Task: estimate the PBEsol result for LaNiO3 (R-3c) (-1.5% biaxial strain in the (0001) plane).
Answer: electronic density of states near the Fermi level (within about 0.2 eV) 0.369 states/eV per atom, strain energy 4.861 meV atom⁻¹ and average in-plane stress (tensile positive) -4.591 GPa

Task: estimate the PET-OMat-S (machine-learned potential) result for HfMo2Si3C6 (P3m1).
Answer: isotropic shear modulus μ (Hill approximation) 62.65 GPa, aggregate Young's modulus Y (VRH) 169.1 GPa, c11 306.8 GPa, c12 120.3 GPa, c13 113.5 GPa and c33 389.0 GPa

Task: estimate the OFR2 result for NiZn2Ga (P6_3/mmc).
Answer: heat of formation -0.23 eV per atom

Task: estimate the HSE06 result for SnIn4S7 (P-3m1).
Answer: calculated smallest valence-to-conduction band gap at the same k-point 1.686 eV

Task: estimate the r2SCAN+D3(BJ) result for C4H8N2OS (P2_1/c).
Answer: a-axis lattice constant 4.771 Å, b 14.36 Å, unit cell dimension c 9.429 Å, density 1.436 g/cm3, ⟨dNN⟩ 1.137 Å and β angle of the conventional unit cell 108.8 °
Experimentally, it has a = 5.079, b = 14.342 Å (single crystal, 298 K, single-crystal X-ray diffraction, on the paper's own axes).

Q: What does HSE06 give for ordered ZnS0.2Te0.8 (I-4)?
A: The strong-absorption edge at α = 10 × 10⁴ cm⁻¹ is 3.383 eV, the power reflection coefficient at 589 nm is 22.69 %, the real refractive index (589 nm) is 2.819, the optical extinction coefficient at a wavelength of 589 nm is 0.002, the real refractive index (193 nm) is 1.925 and the optical extinction coefficient at a wavelength of 193 nm is 2.165.

Q: What does LDA give for CaMn2P2 (I4/mmm) (spins ferromagnetic)?
A: The electronic density of states near the Fermi level (within about 0.4 eV) is 0.860 states/eV per atom, the spin polarisation in the vicinity of the Fermi level is -21.84 % and the maximum atom-resolved spin moment is 0.863 μB.
Experiment gives CaMn2P2 (P-3m1) an ordered moment of 4.2 μB (single crystal, for Mn, 6 K, single-crystal neutron diffraction).

Q: What does HSE06 give for Rh2CuNiAl2 (Fmm2)?
A: The electronic density of states near the Fermi level (within about 0.4 eV) is 0.355 states/eV per atom.

Task: estimate the PBEsol result for tetragonal WO3 (P4/ncc) (+0.75% uniaxial strain along [001]) (remark: doubtful: the reference from which the result counts may be unsound).
Answer: strain energy -0.938 meV atom⁻¹

Task: estimate the HSE06 result for Sr2CoGe (R3m) (on the lattice of Sr2IrGe) (remark: doubtful).
Answer: mean Fermi speed 3.791 10⁵ m/s

Q: What does mBJ give for CsRbH2Cl4 (I422) (at 0.5 GPa) (remark: doubtful)?
A: The direction-averaged hole mass mh (harmonic mean) is 2.259 m_e.

Q: What does optPBE-vdW give for Hf2OsAl3 (P6_3/mmc)?
A: The heat of formation is -0.58 eV per atom.

Task: estimate the TPSS result for MnP-type RuP.
Answer: electronic density of states near the Fermi level (within about 0.2 eV) 0.546 states/eV per atom

Q: What does WC give for TaPd2Cu (I4/mmm)?
A: The electronic density of states near the Fermi level (within about 0.2 eV) is 0.505 states/eV per atom and the mean Fermi speed is 2.814 10⁵ m/s.

Task: estimate the mBJ+SOC result for Al8PAs3Sb4 (C2).
Answer: direction-averaged hole mass mh (harmonic mean) 0.300 m_e

Q: What does PBEsol give for MgTa4InC2 (P-6m2) (on the lattice of MgZr4InC2)?
A: The electronic density of states near the Fermi level (within about 0.2 eV) is 0.508 states/eV per atom.

Q: What does rVV10 give for CCl3F3Ge (C2/m)?
A: The heat of formation is -1.30 eV per atom.

Task: estimate the r²SCAN result for Ga2SeSTe (Cc).
Answer: strong-absorption edge at α = 10 × 10⁴ cm⁻¹ 2.884 eV, power reflection coefficient at 589 nm 23.56 %, real refractive index (589 nm) 2.886, optical extinction coefficient at a wavelength of 589 nm 0.000, real refractive index (193 nm) 1.992 and optical extinction coefficient at a wavelength of 193 nm 1.982

Q: What does HSE06 give for Hf5Mn4Cu (P4/mmm) (+2.4% uniaxial strain along [110], other dimensions held)?
A: The electronic density of states near the Fermi level (within about 0.2 eV) is 0.565 states/eV per atom, the spin polarisation in the vicinity of the Fermi level is -39.00 % and the maximum atom-resolved spin moment is 3.489 μB.

Task: estimate the HSE06 result for LuNbSe4 (C2/c).
Answer: calculated band gap 0.31 eV

Task: estimate the MACE-MPA-0 (machine-learned potential) result for Cu2HgGeSe2Te2 (C2) (remark: without LO-TO splitting).
Answer: maximum zone-center phonon frequency (no LO-TO splitting) 215 cm⁻¹

Q: What does LDA give for CrGa2 (P6/mmm) (remark: doubtful: it relaxed to a cell whose proportions differ from the given one's by over 8%)?
A: The electronic density of states near the Fermi level (within about 0.2 eV) is 0.786 states/eV per atom, the mean Fermi speed is 2.690 10⁵ m/s, the isotropic shear modulus μ (Hill approximation) is 42.01 GPa, the aggregate Young's modulus Y (VRH) is 116.0 GPa, the c11 is 199.9 GPa and the c12 is 168.9 GPa.

Q: What does r²SCAN give for Mn2Co3Ge (P-3m1)?
A: The a-axis lattice constant is 4.014 Å, the unit cell dimension c is 4.940 Å, the density is 8.655 g/cm3 and the ⟨dNN⟩ is 2.456 Å.

Task: estimate the MS-B86bl result for Ta3NbW2Pt2 (Pmm2).
Answer: electronic density of states near the Fermi level (within about 0.2 eV) 0.778 states/eV per atom